Calculated properties

DD-r²SCANH run on MgSc6SnN8 (space group P-42m, no. 111), neutral N vacancy defect (next to 1 Mg and 3 Sc), 32 atoms/cell finished: calculated widest band gap in the vicinity of the Fermi level = 1.084 eV, calculated HOMO-LUMO energy gap ΔEHL = 1.039 eV, net spin magnetisation per cell = 1 Bohr magnetons, maximum local spin moment = 0.066 Bohr magnetons
evGW0@r²SCAN run on NaLiMnS2 (space group P1) finished: calculated widest band gap in the vicinity of the Fermi level = 4.410 eV, calculated HOMO-LUMO energy gap ΔEHL = 4.410 eV
DFT-HSE06 run on K2ZnSi2O6 (space group C222_1, no. 20), Br substitutional on O (site 1 of 4), 1 out of 24 finished: calculated widest band gap in the vicinity of the Fermi level = 5.237 eV, calculated HOMO-LUMO energy gap ΔEHL = 0.000 eV
DFT-PBEsol run on wolframite-type NiMoO4, Te substitutional on Mo, 1 out of 4 (remark: not the ground state) finished: calculated widest band gap in the vicinity of the Fermi level = 0.207 eV, calculated HOMO-LUMO energy gap ΔEHL = 0.207 eV [experiment: undoped NiMoO4 (P2/c): band gap 1.7 eV (polycrystal, 295 K, optical reflectance edge)]
DFT-HSE06 run on Y3In3Ga2N8 (space group Pm), neutral Ga vacancy (site 2 of 2), 32-atom cell finished: calculated widest band gap in the vicinity of the Fermi level = 1.505 eV, calculated HOMO-LUMO energy gap ΔEHL = 1.505 eV, net spin magnetisation per cell = 3 Bohr magnetons, maximum local spin moment = 0.710 Bohr magnetons
r²SCAN+rVV10 run on Ruddlesden-Popper Ba2SnO4 finished: calculated widest band gap in the vicinity of the Fermi level = 3.496 eV, calculated HOMO-LUMO energy gap ΔEHL = 3.496 eV
DFT-HSE06 run on BeZn4S5 (space group R3m, no. 160), Au substitutional on Zn (site 1 of 4), 1 out of 12 (remark: doubtful: a missing or small moment may come from starting with too little spin, or none) finished: calculated widest band gap in the vicinity of the Fermi level = 2.704 eV, calculated HOMO-LUMO energy gap ΔEHL = 0.000 eV
DD-r²SCANH+SOC run on CuBiSF2 (space group Cmcm, no. 63) finished: calculated widest band gap in the vicinity of the Fermi level = 2.801 eV, calculated HOMO-LUMO energy gap ΔEHL = 2.801 eV
DFT-HSE06 run on MgIn2Se4 (space group Fd-3m, no. 227) finished: calculated widest band gap in the vicinity of the Fermi level = 1.763 eV, calculated HOMO-LUMO energy gap ΔEHL = 1.763 eV
DFT-r2SCAN run on chalcopyrite CdSnP2 (space group I-42d, no. 122), Mo substitutional on Cd, 1 out of 8 finished: calculated widest band gap in the vicinity of the Fermi level = 0.230 eV, calculated HOMO-LUMO energy gap ΔEHL = 0.230 eV [experiment: undoped CdSnP2 (I-42d): band gap 1.17 eV]
DFT-HSE06 run on Cd2HgS3 (space group Cm, no. 8) finished: calculated widest band gap in the vicinity of the Fermi level = 1.452 eV, calculated HOMO-LUMO energy gap ΔEHL = 1.452 eV
B1WC run on RbPO2H2 (space group Pnma, no. 62), Cs substitutional on Rb, doped with 12.5% cesium finished: calculated widest band gap in the vicinity of the Fermi level = 6.590 eV, calculated HOMO-LUMO energy gap ΔEHL = 6.590 eV
DFT-HSE06 run on TlBr (space group P6_3/mmc, no. 194) finished: calculated widest band gap in the vicinity of the Fermi level = 2.758 eV, calculated HOMO-LUMO energy gap ΔEHL = 2.758 eV [experiment: TlBr (CsCl type, Pm-3m): band gap 2.7 eV (approximate)]
BEEF-vdW run on SrSc2Te4 (space group P2_1/m, no. 11) finished: calculated widest band gap in the vicinity of the Fermi level = 0.228 eV, calculated HOMO-LUMO energy gap ΔEHL = 0.228 eV
DFT-HSE06 run on orthorhombic Ba2SiO4 (space group Pnma), Se substituting for Si, 1 in 4 finished: calculated widest band gap in the vicinity of the Fermi level = 4.312 eV, calculated HOMO-LUMO energy gap ΔEHL = 4.312 eV
DFT-HSE06 run on Ca8Ta8SO27 (space group Pmm2, no. 25) finished: calculated widest band gap in the vicinity of the Fermi level = 3.216 eV, calculated HOMO-LUMO energy gap ΔEHL = 3.216 eV